Within MACE-MPA-0 (a learned potential that was trained on PBE), at its own relaxed structure and not DFT's, Na2O (Fm-3m) is found to have a volume of 15 Å³ per atom. In experiments on it, the volume is 14.25 Å³/atom (diffraction).